Calculated properties

ScBP₂ (space group No. 164) by PBEsol -> mean atomic volume 15 Å³ per atom
Y₂Te₃, 2D slab by PBE -> E_vac − E_VBM 5.8 eV
Cs₂CdSnBr₅Cl (space group No. 38), P = 2 GPa by PBEsol (remark: doubtful: the gap is so narrow that the bands may be inverted) -> average electron effective mass 0.27 m0
Al₂PBi (space group No. 160) by PBEsol (remark: doubtful) -> density of states within about 0.2 eV of the Fermi energy 0.071 states/eV per atom
BaMnPbBi (space group No. 44) by PET-OMat-S (machine-learned potential) (remark: doubtful: it relaxed to a cell whose proportions differ from the given one's by over 8%) -> mean atomic volume 33 Å³ per atom
Ti₂Ta₂NbCo₅ (space group No. 123), +1.5% biaxial strain parallel to (110) by vdW-DF -> density of states within about 0.2 eV of the Fermi energy 1.262 states/eV per atom, mean biaxial stress (tension positive) 2.192 GPa
L12-ordered PtFe₃ by PBEsol -> mean atomic volume 12 Å³ per atom [experimental value: volume 12.97 Å³/atom (diffraction)]
AsCoO₂S (space group No. 25), P = 4.5 GPa by rev-vdW-DF2 -> mean atomic volume 13 Å³ per atom
Ga₄N₃Sb (space group No. 156) by GFN1-xTB (tight binding) -> mean atomic volume 16 Å³ per atom
spinel Y₂CdS₄, biaxially strained by +1% in the (001) plane, cell otherwise fixed by PBEsol -> average electron effective mass 0.22 m0
Mg₂PBr, 2D slab by LAK (remark: without LO-TO splitting) -> top zone-centre optical mode 448 cm-1
Hf₂SnSiO₈ (space group No. 119), -1.5% biaxial strain parallel to (110) by r2SCAN -> energy relative to the unstrained structure 5.586 meV atom⁻¹, mean biaxial stress (tension positive) -4.838 GPa
InGaSb2 (space group Cm) by PBEsol -> D_calc 5.620 g/cm^3, mean nearest-neighbor separation 2.694 angstrom
VS₂, 2D slab, -2.4% in-plane biaxial strain by HSE06 (remark: doubtful) -> largest local spin magnetic moment μ_spin 0.916 μB
TaWS2Se2 (space group P-6m2) by r2SCAN+rVV10 -> density of states within about 0.2 eV of the Fermi energy 0.415 states/eV per atom
K₂Cu₂Cl₃Br₃ (space group No. 8) by SCAN -> density of states within about 0.2 eV of the Fermi energy 0.558 states/eV per atom
vacancy-ordered double perovskite Rb₂PtI₆, -1.5% biaxial strain parallel to (001) by r2SCAN -> energy relative to the unstrained structure 1.099 meV atom⁻¹, mean biaxial stress (tension positive) -0.294 GPa
LaNdO₃ (space group No. 156), +0.5% biaxial strain parallel to (0001) by PBE -> computed E_gap 0.6 eV
MgZnO₂ (space group No. 166), -3% biaxial strain parallel to (0001) by PBEsol -> mean atomic volume 9 Å³ per atom
ZrCo₆Ge₆ (space group No. 191), +0.8% biaxial strain parallel to (11-20) by WC -> mean atomic volume 13 Å³ per atom [experimental value: unstrained ZrCo6Ge6 (P6/mmm): volume 13.32 Å³/atom (diffraction)]
HfSSe (space group No. 164) by r2SCAN+D3(BJ) -> shear modulus (VRH average) 26.05 GPa, Hill-averaged Young's modulus 63.41 GPa, c11 141.0 GPa, c12 27.19 GPa, c13 8.34 GPa
Ti2CSi (space group R-3m), +1.6% biaxial strain in the (0001) plane, other dimensions held by PBEsol -> mean nearest-neighbor separation 2.270 angstrom, shortest bond length from Si to its first coordination sphere 2.720 angstrom, maximum distance from Si to its first-shell neighbors 3.075 angstrom
MnRuSn4 (space group I422) by SevenNet-0 (machine-learned potential) -> ΔH_f -0.1 eV/atom
ScInGa2O6 (space group R3), -2% uniaxial strain along [1-100] by LDA -> computed E_gap 2.7 eV